Simulation summary

Formula  Space group  Case  Theory  Remark  Result  observed
MoPb2  P6222  (0001) surface, 15.1 Å film  PBEsol0  -  work function 4.12 eV  -
FeNi3B4  Amm2, orthorhombic  -  SevenNet-l3i5 (machine-learned potential)  doubtful: it relaxed to a cell whose proportions differ from the given one's by over 8%; without LO-TO splitting  highest zone-center phonon 769 cm-1  -
TiWAl6  C2/m, monoclinic  -  MACE-MPA-0 (machine-learned potential)  -  lowest optical phonon at the zone centre (negative if imaginary) 145.1 cm⁻¹  -
MoSSe  -  two-dimensional crystal  PW91  doubtful  ionization potential 5.26 eV  -
(100)-oriented Sr2ZrTiO6 surface  I4/m, tetragonal  5.6 Å thick film  rigid-ion Morse (force field)  -  surface energy 1.52 J/m2  -
Be2ZnCdSe3Te  Pmm2, orthorhombic  -  r2SCAN+D3(BJ)  -  formation energy -0.69 eV/atom  -
orthorhombic GeS  Pnma  -  DFT-LDA  -  volume 19.0 Å³/atom  volume 20.54 Å³/atom (diffraction)
Hf2CSn MAX phase  -  Sb_Sn defect, 1-in-8 replacement  r2SCAN meta-GGA  -  substitution energy 0.14 eV  -
GaAl3P2As2  P1, triclinic  P_As⁰ defect (next to 2 Al and 2 Ga), 32-site supercell, all Δμ = 0 relative to the elemental phases  r2SCAN meta-GGA  doubtful: it includes the strain energy of another functional's geometry  formation energy -0.17 eV  -
Ge3Si7  Cm, monoclinic  Ge_i⁰ defect, 30-atom host supercell  DFT (PBEsol)  -  largest shift of a host atom 1.462 Å  -
(11-20)-oriented MgZn2O3 surface  P3m1, trigonal  9.7 Å thick film  HSE06@PBE  -  electron affinity 3.79 eV  -
orthorhombic tridymite (SiO2)  C222_1, orthorhombic  (110) facet, 13.1 Å thick film  HSE06@PBE  -  calculated smallest direct gap 3.678 eV  bulk SiO2 (P42/mnm): optical gap 8.75 eV (single crystal, 290 K, optical absorption threshold)